| formula | space group | system | experimental value | functional | remark | result |
|---|---|---|---|---|---|---|
| Hf2NbTi2C5 | R3m | -1.5% biaxial strain in the (0001) plane | - | DFT (PBE) | - | volume 11.1 Å³ per atom |
| MnGeO4 | Cmmm | - | - | PBEsol+U | - | net moment 0.00 μB per atom |
| PbZnI4 | P3m1 | - | - | optB88-vdW+U | - | mean electron mass 0.46 electron masses |
| LaScO3 | P3m1 | - | LaScO3 (Pnma): band gap = 6.0 eV (onset of optical conductivity) | PW91+U | - | calculated band gap 3.57 eV |
| SrPbP | P-6m2 | - | - | DFT (PBE) | - | calculated band gap 0.00 eV |
| NaRbAu2 | Fm-3m | - | - | DFT (PBE) | - | density 6.870 g/cm³; mean distance to the nearest neighbour 3.404 Å; lattice constant a 7.861 Å; mean distance from the Na site to its 8 nearest neighbours 3.404 Å |
| PbZnSeTe | R3m | - | - | DFT (PBE) | - | lowest optical phonon at the zone centre (negative if imaginary) 25.43 cm⁻¹; mean electronic relative permittivity 8.635; long-wavelength refractive index (mean over directions) 2.939 |
| Na2TaNbO6 | P4/mmm | - | - | MACE-MPA-0 (machine-learned potential) | - | shear modulus (Hill average) 99.61 GPa; Young's modulus (Hill average) 252.8 GPa; elastic constant C11 392.0 GPa; elastic constant C12 77.93 GPa; elastic constant C13 77.12 GPa; elastic constant C33 395.4 GPa |
| Mo3Cr3Ge2 | R32 | - | - | LDA (VWN) | - | density of states within about 0.2 eV of the Fermi level 0.685 states/eV per atom |
| ReSSe | P-3m1 | - | - | vdW-DF-cx | - | elastic constant C33 66.34 GPa; elastic constant C44 17.17 GPa; Poisson's ratio (Hill average) 0.277 |
| Li2NaAs | Fm-3m | - | - | DFT-LDA | - | mean electron mass 0.29 electron masses |
| B2 AgZn | - | - | volume = 15.72 Å³/atom (diffraction) | PET-OMat-S (machine-learned potential) | - | volume 16.1 Å³ per atom |
| AgCrTe2 | R3m | +3% biaxial strain in the (0001) plane | - | DFT-LDA | without LO-TO splitting | top optical phonon 215 cm⁻¹ |
| Co4Ni3Cu | Pmmm | +3% uniaxial strain along [010], other dimensions held | - | DFT-LDA | - | net moment 1.05 μB per atom |
| Hg2AsBr | R-3m | - | - | r2SCAN meta-GGA | - | energy of formation -0.12 eV per atom |
| GeSnCl4 | - | sheet | - | DFT (PBEsol) | - | ionization potential 6.94 eV |
| In5AlP4As2 | Cm | - | - | DFT (PBEsol) | - | mean electron mass 0.05 electron masses |
| TaNbN2 | Pmm2 | - | - | revPBE | - | volume 11.1 Å³ per atom |
| Nb3W3Al2 | R32 | - | - | DFT (PBEsol) | - | energy of formation -0.12 eV per atom |
| Sb (elemental antimony) | Fm-3m | - | - | PBEsol+SOC | - | density of states within about 0.2 eV of the Fermi level 0.684 states/eV per atom; mean Fermi velocity 13.65 10⁵ m/s |
| KSnO3 | P4mm | - | - | DFT (PBEsol) | doubtful: the average over energy may be far from the value at the Fermi level itself, and can even change the other way | density of states within about 0.2 eV of the Fermi level 0.965 states/eV per atom |
| AgCuAu2Sn2 | Immm | -1% biaxial strain in the (010) plane | - | vdW-DF-cx | doubtful: it relaxed to a cell whose proportions differ from the given one's by over 8% | density of states within about 0.2 eV of the Fermi level 0.326 states/eV per atom; energy relative to the unstrained cell 1.585 meV/atom; mean in-plane stress, positive in tension -1.250 GPa |
| SnCdSeTe | P4/mmm | on the lattice of SnGeSeTe | - | PET-OMAD-S (machine-learned potential) | - | lowest optical phonon at the zone centre (negative if imaginary) -43.33 cm⁻¹ |
| MgGeN2 | R3m | +0.75% biaxial strain in the (0001) plane | unstrained MgGeN2 (Pna21): density = 4.41 g/cm³ (X-ray density, X-ray powder diffraction) | DFT (PBEsol) | - | lattice constant a 3.224 Å; lattice constant c 16.15 Å; density 4.282 g/cm³; mean distance to the nearest neighbour 1.882 Å; shortest distance from Mg to its first shell of neighbours 2.000 Å; longest distance from Mg to its first shell of neighbours 2.143 Å |
| B1 magnesium monoxide | - | - | band gap = 7.77 eV (rocksalt, 300 K) | HSE06 hybrid DFT | - | calculated smallest direct gap 6.470 eV |
| InGaScAlO6 | Cm | +0.75% biaxial strain in the (001) plane | - | DFT (PBE) | - | energy relative to the unstrained cell 1.063 meV/atom; mean in-plane stress, positive in tension 2.116 GPa |
| LaYS3 (lanthanum yttrium sulfide) | P3m1 | +1.2% uniaxial strain along [0001] | - | DFT (PBE) | - | volume 25.3 Å³ per atom |
| ScGaN2 | P3m1 | - | - | DFT-LDA | - | shear modulus (Hill average) 59.62 GPa; Young's modulus (Hill average) 159.9 GPa; elastic constant C11 274.6 GPa; elastic constant C12 129.5 GPa; elastic constant C13 129.5 GPa |
| Sn5C | P3m1 | - | - | DFT-LDA | - | density of states within about 0.2 eV of the Fermi level 0.300 states/eV per atom |
| Al6N5P | P3m1 | - | - | DFT (PBE) | doubtful: it includes the strain energy of another functional's geometry | energy of formation -1.13 eV per atom |
| TaS2 (tantalum disulphide) | - | atomically thin sheet, +2.4% biaxial strain in its plane | - | r2SCAN meta-GGA | - | density of states within about 0.2 eV of the Fermi level 0.794 states/eV per atom; energy relative to the unstrained cell 18.33 meV/atom; mean in-plane stress, positive in tension 3.739 N/m |
| sphalerite zinc monoselenide | - | - | formation enthalpy = -164 kJ/mol (experimental value from handbooks) | PBE+D4 | - | energy of formation -0.67 eV per atom |